Simulation summary

DFT (PBE) run on delta-Ni2Al3 (P-3m1), (10-10) slab, 7.0 Å film finished: surface energy = 2.13 J/m²
DFT (PBE) run on mixed-valence perovskite CsAuBr3, Vac_Au[0] center (2-fold site), 30-atom cell finished: mean outward shift of the defect site's first shell of neighbours = 0.430 Å, largest shift of a host atom = 0.430 Å
LAK run on antifluorite rubidium sulphide, I_S center, 25% I (remark: doubtful) finished: net spin moment of the cell = 0.000 μB, largest spin moment on one atom = 0.000 μB
DFT (PBEsol) run on BiAuO3 (Ama2), N_O center (1-fold site), 8.33% N (remark: doubtful) finished: mean distance from the doped site to its nearest neighbour = 1.996 Å
DFT (PBE) run on TiWCN (P3m1), Ta_W center, 25% Ta finished: density of states within about 0.4 eV of the Fermi level = 0.377 states/eV per atom, spin polarisation near the Fermi level = 20.29 %, net spin moment of the cell = 3.084 μB, largest spin moment on one atom = 0.586 μB
rev-vdW-DF2 run on TaMoS2Se2 (P3m1), Cl substituting for S (next to 3 Mo), under -1.5% of biaxial strain in the (0001) plane, 1 in 8 (remark: doubtful: it includes the strain energy of another functional's geometry) finished: substitution energy = 0.57 eV
r2SCAN+D3(BJ) run on wurtzite H4NF, (10-10) slab, 7.5 Å film finished: ionization potential = 7.07 eV
DFT (PBEsol) run on Ti2IrPtSi4 (Pm), Hf substituting for Ti (site 2 of 2), 1 in 8 finished: lattice constant a = 4.664 Å, lattice constant b = 3.822 Å, lattice constant c = 6.434 Å, mean distance from the doped site to its 7 nearest neighbours = 2.640 Å, change in volume per atom = 1.081 %
r2SCAN+rVV10 run on carbon (R-3m) finished: volume = 8.9 Å³ per atom [experiment: C (Fd-3m): volume 5.67 Å³/atom (313 K, diffraction)]
EAM (force field) run on magnesium plumbide (Fm-3m), (110) slab, 19.6 Å film finished: surface energy = 0.23 J/m²
r2SCAN meta-GGA run on ScRh3B (Pm-3m) finished: lattice constant a = 4.096 Å [experiment: a = 4.08 Å (powder)]
DFT (PBEsol) run on PdPtGe (Cm) finished: density of states within about 0.4 eV of the Fermi level = 0.210 states/eV per atom
DFT (PBE) run on SnCO4 (I-4), (100) slab, 9.7 Å film finished: ionization potential = 8.27 eV
r2SCAN meta-GGA run on scandium aluminate (R32), Vac_Al[0] center, 40-atom cell finished: net spin moment of the cell = 3 μB, largest spin moment on one atom = 0.591 μB
DFT (PBE) run on GaAl3P2Sb2 (P-4m2), P_Al[0] center (next to 2 P and 2 Sb), 32-atom cell finished: mean outward shift of the defect site's first shell of neighbours = 0.037 Å, largest shift of a host atom = 0.089 Å
PBE+D3(BJ) run on BiSbSeTe2 (C2/m), sheet, 1 layer finished: electron affinity = 4.33 eV